Calculated properties

[HSE06+D3(BJ)] monoclinic Ti3Se2S4 in C2/m, no. 12: Voigt–Reuss–Hill shear modulus = 39.01 GPa, polycrystalline Young's modulus (Hill) = 92.35 GPa, maximum phonon frequency at Γ (simulation cell) = 397.6 cm-1, E_mix (ref. TiSe2 and TiS2, both P-3m1) = 3.596 meV/atom, Poisson's ratio from the Hill-averaged bulk and shear moduli = 0.184
[HSE06] tetragonal TiVW in P4/nmm, no. 129: DOS within ~0.2 eV of E_F = 1.017 states/eV per atom
[r2SCAN] monoclinic CsRb5Au2Br4 in C2/m, no. 12, -1.5% equibiaxial strain in (001): average volume per atom = 42.4 Å3/atom
[HSE06] monoclinic Sb2Te3 in P2_1/m, no. 11: average volume per atom = 35.5 Å3/atom [experimental value: Sb2Te3 (R-3m): volume 31.24 Å³/atom (diffraction)]